Computed values

According to r2SCAN, a (20-21)-oriented surface of NdPt3Ga2 intermetallic [P6/mmm, No. 191] has a surface energy of 1.31 J/m2.
According to r2SCAN, lanthanum zinc germanide (La2ZnGe3) [Imm2, No. 44] has a density of 6.65 g/cm³, an energy above competing phases of -6 meV/atom, a cohesive energy of 4.30 eV/atom and a states at Fermi level of 0.25 per eV per atom.
At the r2SCAN+rVV10 level, cesium silver titanium telluride (Cs2Ag2TiTe4) [C222, No. 21] shows a density of 5.46 g/cm³, an energy above competing phases of -51 meV/atom and a cohesive energy of 3.40 eV/atom.
At the r2SCAN level, V47WN24 [Cm] shows a formation energy of -1.07 eV/atom.
At the r2SCAN level, a (11-1)-oriented surface of Zn4O9As2 [P21/c, No. 14] shows an ionization energy of 7.60 eV.
At the r2SCAN+rVV10 level, InGeSe [R-3m, No. 166] shows an exfoliation energy of 16.0 meV/Å² and an exfoliation energy without the dispersion term of 3.21 meV/Å².
According to r2SCAN, scandium titanium platinum nitride (ScTi2PtN) [I4/mcm, No. 140] has a bulk modulus of 189 GPa.
According to r2SCAN+rVV10, AlZn2O2N [Cmc21, No. 36] has a net magnetic moment of 0.00 μB/atom.
At the r2SCAN+rVV10 level, SnAg2TeSe2 [Cmc21, No. 36] shows a density of 5.88 g/cm³, an energy above competing phases of 61 meV/atom and a cohesive energy of 3.15 eV/atom.
At the r2SCAN level, GdOF (gadolinium oxyfluoride) [R-3m, No. 166] shows a largest atomic moment of 6.87 μB, a magnetisation of 0.00 T and a lead of parallel spins over the best other order of -3 meV per magnetic atom.
According to r2SCAN, a (100)-oriented surface of Ca16Ge15SiN32 [I-4, No. 82] has a surface energy of 2.57 J/m2.
At the r2SCAN level, Tb2MgGa2 intermetallic [P4/mbm, No. 127] shows a density of 6.83 g/cm³, an energy above competing phases of 19 meV/atom and a states at Fermi level of 0.62 per eV per atom.
According to vdW-DF-cx, GeSb2S4 [R3m, No. 160] has a volume of 22.6 Å³/atom.
According to HSE06, K2Pt(CN)4 (potassium tetracyanoplatinate) [Pccn, No. 56] has a theoretical least direct gap of 2.61 eV and a theoretical band gap with spin-orbit coupling of 2.45 eV.
At the r2SCAN+U level, orthorhombic ytterbium manganite (remark: the magnetic order is undecided) shows a largest atomic moment of 3.30 μB, a magnetisation of 0.64 T, a size of the spin polarisation at Fermi level of 100 % and a lead of parallel spins over the best other order of -10 meV per magnetic atom. Experimentally, YbMnO3 (hexagonal manganite, P63cm) has an ordered moment of 3.32 μB (single crystal, for Mn, 30 K, single-crystal neutron diffraction).
At the the study of adsorption in HSE06+D4 (starting from r2SCAN's structures) level, the (11-20) surface of 4H-SiC [P63mc] shows an adsorption energy of CO by HSE06+D4 of -1.34 eV.
At the r2SCAN level, the (100) surface of BaAg2Au3 [Cmcm] shows a surface energy of 0.65 J/m2.
At the r2SCAN level, a (10-11)-oriented surface of calcium nickel boride (CaNi4B) [P6/mmm, No. 191] (NSP calculation) shows a surface energy of 1.89 J/m2.
According to RPA, on RPBE's structures, a (001)-oriented surface of FeB-type zirconium monogermanide (sites: 1) has an adsorption energy of H in the RPA of 0.06 eV.
According to DD-r2SCANH with spin-orbit coupling, Ag3SbO4 [P4122, No. 91] has an excess of the least direct gap over the band gap by DD-r2SCANH of 0.39 eV.
According to r2SCAN, a (001)-oriented surface of Zr6Mn7 intermetallic [C2/m, No. 12] has a work function of 3.45 eV.
According to r2SCAN, CsW2O6 [Fd-3m] has a formation energy of -2.35 eV/atom.
According to r2SCAN, a (100)-oriented surface of barium calcium silicide (BaCaSi) [Pnma, No. 62] has a surface energy of 0.58 J/m2.
According to an optimally tuned hybrid (PBE-based), Ca3NF3 [Pm-3m, No. 221] has a theoretical excess of the least direct gap over the band gap, by the optimally tuned hybrid of 0.00 eV, a tuned share of exact exchange at short range of 22.4 % and a spread of the Wannier function that it's tuned on of 1.90 Å².